Calculated properties

formula	space group	case	theory	remark	result	experimental value
MgCdZnTe3	Imm2	-	LDA	-	effective mass of electrons 0.10 m_e	-
Zr2PtZn	P4mm	(110) surface, 9.5 Å film	PBE	-	vacuum work function 4.07 eV	-
HfSnSe2S2	Cm	-	PBE+D3(BJ)	-	ΔEf -0.97 eV/atom	-
(100) Zr₄CN surface	Cmmm	slab thickness = 7.6 Å	optB86b-vdW	doubtful: it includes the strain energy of another functional's geometry	surface formation energy 2.43 J m-2	-
B₂NP	P3m1	-	PBE	-	calculated widest band gap in the vicinity of the Fermi level 0.282 eV; calculated HOMO-LUMO gap 0.282 eV	-
Y₂ScGaN₄	R3m	substitutional Sn on the Ga site, 1 out of 4	PBEsol	-	substitutional energy 0.47 eV	-
Ti₄CrWN₆	C2/m	-	LDA	doubtful: it includes the strain energy of another functional's geometry	Ti₂CrN₃–Ti₂WN₃ mixing energy (Immm endmembers as reference) 3.054 meV per atom	-
CsCdBr3	P63/mmc	In substituting for Cd, 1 in 6	HSE06@PBE	-	calculated widest band gap in the vicinity of the Fermi level 2.135 eV; calculated HOMO-LUMO gap 0.808 eV; total spin moment per cell 1 μ_B; largest single-site spin moment (m_max) 0.232 μ_B	undoped CsCdBr3 (P63/mmc): optical gap 4.1 eV (experimental value quoted from earlier work)
PtNi₃Al₄	P4/mmm	-	PET-OMat-S (machine-learned potential)	-	V/N 12.7 Å3/atom	-
HfTi₄C₂N₃	Cm	neutral missing N atom (site 1 of 3), calculated in a cell of 30 atoms	PBE	-	electronic DOS in a window of about ±0.4 eV centered on the Fermi energy 0.337 states/eV per atom	-
NbMoN₂	P3m1	-	PBE	-	electronic DOS in a window of about ±0.4 eV centered on the Fermi energy 0.338 states/eV per atom	-
(100) PtPdSi surface	C2/m	slab thickness = 13.1 Å	optB88-vdW	-	electronic DOS in a window of about ±0.2 eV centered on the Fermi energy 0.301 states/eV per atom	-
Na9SbP2	Immm	-	PBEsol	-	highest phonon frequency at q = 0 for the cell used in the calculation 235.2 cm^-1	-
Sr2Pb2ZrSnTi2O12	I4mm	-	WC	doubtful	harmonic mean of the directional hole effective masses 1.551 m_e	-
(001) Mn₂IrPt surface	C2/m	slab thickness = 4.3 Å	LDA	not the ground state; doubtful: it includes the strain energy of another functional's geometry	surface formation energy 2.64 J m-2	-
(112̄0) omega-phase Ti surface	-	slab thickness = 9.0 Å	PBEsol	-	surface formation energy 2.23 J m-2	Ti (P63/mmc): mean surface energy 1.7 J/m²
FeMoSi₂	-	film with its surfaces parallel to the (001) planes, roughly 9 angstroms thick, using the ordered phase's crystallographic axes	r2SCAN	-	electronic DOS in a window of about ±0.2 eV centered on the Fermi energy 0.507 states/eV per atom; spin polarization near EF -34.41 %; largest single-site spin moment (m_max) 2.270 μ_B	-
Bi4SeS	P-3m1	-	PBE+D3	-	electronic DOS in a window of about ±0.4 eV centered on the Fermi energy 0.418 states/eV per atom	-
CsLuS₂	R3̄m	-	HSE06@PBE	-	calculated band gap 3.08 eV	-
VNbO₄	P2₁	-	HSE06	-	largest single-site spin moment (m_max) 1.483 μ_B	-
(112̄0) ordered MgS₀.₅Se₀.₅ surface	P3m1	slab thickness = 10.3 Å	HSEsol	-	electron affinity χ 3.12 eV	-
ordered Ga₁.₅Al₀.₅O₃	R3	-	r2SCAN0	-	calculated widest band gap in the vicinity of the Fermi level 6.520 eV; calculated HOMO-LUMO gap 6.520 eV	Ga1.5Al0.5O3 (alloy, monoclinic beta, C2/m): band gap 5.15 eV (film, XPS energy loss onset)
ilmenite NaSbO3	R-3	-	AM05	doubtful: it includes the strain energy of another functional's geometry	ΔEf -1.57 eV/atom	-
(111) L12-ordered Fe₃Pt surface	-	slab thickness = 6.5 Å	PBE	-	mean NN distance 2.619 Å; extent of the slab's atomic coordinates along the surface normal 4.344 Å; minimum distance between any two atoms 2.603 Å	-